Simulation summary

When monoclinic Ag2Al2S3Te (No. 5) (+1.6% [001] uniaxial strain) is calculated with evGW0@r2SCAN, the calculated bandgap energy is 2.9 eV. We ran BEEF-vdW on tetragonal HfVSb (No. 139) and found that its calculated bandgap energy is 0.0 eV. When monoclinic ZrPtSSe3 (No. 6) is calculated with RS-DDH, the calculated bandgap energy is 0.7 eV. We ran r2SCAN+rVV10 on cubic VPt (No. 221) (with the lattice vectors of TiPt) and found that its calculated bandgap energy is 0.0 eV. When Nb8Re (I4/mmm) (at 8 GPa) is calculated with r²SCAN, the calculated bandgap energy is 0.0 eV. When NbW2S8 (P-3m1) is calculated with HSE06+D3(BJ), the calculated bandgap energy is 0.0 eV. We ran LDA on orthorhombic AuPd4NiSn2 (No. 38) and found that its calculated bandgap energy is 0.0 eV. When cubic Rb2SeI6 (No. 225) is calculated with SCAN, the calculated bandgap energy is 0.8 eV. We ran r²SCAN on MgGaInSe2STe (P1) and found that its calculated bandgap energy is 1.9 eV. When hexagonal TiFeSb (No. 186) is calculated with HSE06 (remark: doubtful), the calculated bandgap energy is 0.0 eV. We ran HSE06 on rhombohedral Mg2Hg2STe3 (No. 160) (with the lattice vectors of Cd2Hg2STe3) and found that its calculated bandgap energy is 0.2 eV. We ran TASK on cubic silver tetracyanoborate (AgBC4N4) (No. 215) and found that its calculated bandgap energy is 4.9 eV. We ran HSE06 on orthorhombic HfPb (No. 63) and found that its calculated bandgap energy is 0.0 eV. When rhombohedral CaLa2TiO6 (No. 148) is calculated with HSE06, the calculated bandgap energy is 5.0 eV. We ran MS1 on trigonal CoNi4Al5 (No. 156) (at 2 GPa) and found that its calculated bandgap energy is 0.0 eV. We ran r²SCAN on Nb2Ti3Cu4 (P-3m1) and found that its calculated bandgap energy is 0.0 eV. When cubic ScIr2Cd (No. 225) is calculated with r2SCAN+SOC, the calculated bandgap energy is 0.0 eV. We ran HSE06 on trigonal CdZn2SeTe2 (No. 156) (-0.75% [11-20] uniaxial strain) and found that its calculated bandgap energy is 1.0 eV. When tetragonal Sr2PdAg (No. 123) is calculated with GGA-PBEsol, the calculated bandgap energy is 0.0 eV. When hexagonal Be2Hf (No. 191) (+2.25% [11-20] uniaxial strain) is calculated with LDA, the calculated bandgap energy is 0.0 eV. When α-uranium disilicide is calculated with TM, the calculated bandgap energy is 0.0 eV. We ran vdW-DF on triclinic YGaI2Cl2 (No. 2) (+2% (001) biaxial strain) and found that its calculated bandgap energy is 1.8 eV. We ran r²SCAN on tetragonal Fe2Al3 (No. 139) and found that its calculated bandgap energy is 0.0 eV. We ran MS-B86bl on Pb3TaTi2O9 (P-3m1) (on the lattice of Ba3TaTi2O9) and found that its calculated bandgap energy is 0.0 eV. Experiment gives unstrained In (I4/mmm) a band gap of 0 eV (a metal, no gap). When bct indium (+3% [001] uniaxial strain) is calculated with HSE12, the calculated bandgap energy is 0.0 eV. When cubic MgY2Ag (No. 225) is calculated with OFR2, the calculated bandgap energy is 0.0 eV. When Rb5AgO2Te (P4/mmm) (on the lattice of Cs5AgO2Te) is calculated with HSE06, the calculated bandgap energy is 2.1 eV. We ran HSE06 on tetragonal Zn4SSePo2 (No. 121) (+2% [110] uniaxial strain) and found that its calculated bandgap energy is 0.9 eV. When elpasolite-type Cs2KBiBr6 is calculated with r2SCAN0, the calculated bandgap energy is 5.2 eV. When Mo2VReTe8 (Imm2) (+2% biaxial strain in the (010) plane) is calculated with evGW@r2SCAN, the calculated bandgap energy is 0.7 eV. When tetragonal W4Ru5Al (No. 123) is calculated with BEEF-vdW, the calculated bandgap energy is 0.0 eV. We ran HSE06 on trigonal Mg2SiS4 (No. 164) (-1% [11-20] uniaxial strain) and found that its calculated bandgap energy is 3.4 eV.